SbTe (P-3m1), Pd substituting for Sb (site 2 of 3), 1 in 24 by B3PW91 (remark: doubtful: the moment doesn't fit the electron count, so bands are partly filled on this k-mesh) -> net spin magnetic moment per cell 2.5 μB, highest spin magnetic moment among all atomic sites 0.633 μB
HfZr2Zn3 (P4/mmm), (110) surface, 11.6 Å film by r2SCAN+rVV10 -> work function Φ 4.22 eV
Co1 Fe1 Ni3 (I4mm), (110) surface, d_slab = 3.5 Å by r2SCAN+rVV10 -> work function Φ 4.77 eV
Al2 B1 Ga2 N5 (Imm2) by DFT (PBEsol) -> formation enthalpy -0.88 eV/atom
Au1 Ni1 Sb1 Sn1 (P3m1) by r2SCAN meta-GGA -> atomic volume 19.9 Å^3/atom
La2PtPd, (11-20) film, about 8 Å thick ({110} on the underlying cubic axes) by DFT (PBEsol) -> unit-cell parameter a 7.266 angstrom, cell length b 7.266 angstrom, mean nearest-neighbor separation 2.843 angstrom, thickness d from the bottommost to the topmost atom 6.371 angstrom
Cs2ThI6, (111) film, about 14 Å thick (on the ordered crystal's own axes), with Br for the outermost I by HSE06 hybrid DFT -> calculated lowest direct bandgap 4.369 eV
Al1 Pt5 (P4/mmm), (110) surface, d_slab = 9.8 Å by r2SCAN meta-GGA -> work function Φ 5.35 eV
Ni2 Si2 Ta1 Ti1 (Amm2), neutral V_Si (10-fold site), supercell size: 24 atoms by r2SCAN meta-GGA -> mean outward displacement of first-shell atoms from the defect site -0.051 angstrom, max. displacement of host atoms 0.338 angstrom
O4 Pb1 Zr1 (I4_1md), (110) surface, d_slab = 7.4 Å by r2SCAN+rVV10 (remark: doubtful: it includes the strain energy of another functional's geometry) -> surface energy γ 1.41 J/m2
barium vanadium sulfide, (110)-oriented film, ~11 Å thick, outermost S replaced by O by HSE06 hybrid DFT (remark: doubtful) -> VBM depth below vacuum 4.23 eV
Mn1 Mo2 Ti1 (F-43m), vanadium substitutional on manganese, on 1 of 8 sublattice sites by HISS -> DOS near E_F (about ±0.4 eV) 0.540 states/eV per atom
Al3 Ba1 Mn1 (Pm-3m), K_Ba, on 1 of 8 sublattice sites by DFT-LDA -> DOS near E_F (about ±0.4 eV) 0.446 states/eV per atom
Cl6 Hg1 Pd1 Tl2 (C2/m), (010) surface, d_slab = 10.2 Å by rSCAN -> VBM depth below vacuum 6.52 eV
ordered Ga0.4Al0.6 (R-3m), (10-11) surface, d_slab = 5.0 Å by vdW-DF-C09 -> work function Φ 3.84 eV
Ni2Ge (P63/mmc), Cr substituting for Ge, 1 in 12 by DFT (PBEsol) -> DOS near E_F (about ±0.4 eV) 0.656 states/eV per atom, spin polarisation of the electronic states near the Fermi level 12.16 %, net spin magnetic moment per cell 2.779 μB, highest spin magnetic moment among all atomic sites 2.299 μB
Bi4 Hf5 (I4/m) by HSE06 hybrid DFT -> DOS near E_F (about ±0.2 eV) 0.757 states/eV per atom
Ag3 Hf2 Ni1 (P4mm) by PET-OMat-S (machine-learned potential) -> second-order elastic constant C44 56.28 GPa, Voigt-Reuss-Hill Poisson ratio ν_VRH 0.355
As1 Cr2 (P4/nmm), (100) surface, d_slab = 8.7 Å by DFT (PBEsol) (remark: doubtful) -> DOS near E_F (about ±0.2 eV) 0.797 states/eV per atom, spin polarisation of the electronic states near the Fermi level 11.02 %, highest spin magnetic moment among all atomic sites 2.802 μB
Cd2Hg3Se2S3 (Cm) by Stillinger-Weber (force field) -> atomic volume 26.1 Å^3/atom
CaGe2P2 (R-3m), sheet, 1 layer by DFT-LDA -> formation enthalpy -0.38 eV/atom
Cr3 Mn2 V3 (Pmmm), neutral Vac_V (site 3 of 3), supercell size: 32 atoms by SCAN+rVV10 -> DOS near E_F (about ±0.4 eV) 0.723 states/eV per atom
H5 K2 N1 (Cm) by DFT (PBEsol) -> elastic-constant Debye temperature T_D 268.9 K
post-perovskite MgGeO3 (Cmcm), Sn substituting for Mg, 1 in 6 by DFT-LDA -> calculated largest gap near E_F 1.400 eV, calculated HOMO-LUMO energy gap ΔE_HL 0.849 eV [lab value: undoped MgGeO3 (Pbca): optical gap 5.68 eV (polycrystal, 295 K, diffuse reflectance)]
ordered LaNiAs0.5P0.5 (P-6m2), (11-20) surface, d_slab = 8.1 Å by PET-OMat-S (machine-learned potential) -> surface energy γ 1.22 J/m2
A15 Nb3Bi, Ag_Bi, on 1 of 8 sublattice sites by r2SCAN meta-GGA -> DOS near E_F (about ±0.4 eV) 0.907 states/eV per atom
Al3 Ni7 (C2/m), (010) surface, d_slab = 5.4 Å by DFT (PBEsol) -> surface energy γ 2.43 J/m2
Al1 Ga1 Hg1 Se2 Te2 (P1) by PET-OMAD-S (machine-learned potential) -> bulk modulus B_0 31 GPa
Ag1 Al1 La1 Y1 (F-43m), (110) surface, d_slab = 10.4 Å by HSE06 hybrid DFT -> DOS near E_F (about ±0.2 eV) 0.547 states/eV per atom
Mo1 Pt1 Rh1 (I4mm), (110) surface, d_slab = 9.7 Å by DFT (PBEsol) -> work function Φ 4.94 eV
Ba1 La1 P1 Se1 (R3m) by MACE-MPA-0 (machine-learned potential) -> bulk modulus B_0 53 GPa
Cu1 Hf4 Zn3 (P4/mmm), neutral V_Zn (site 2 of 2), 32-atom cell, chemical potentials of the pure elements by HSE06 hybrid DFT (remark: doubtful: it includes the strain energy of another functional's geometry) -> ΔE_f 1.90 eV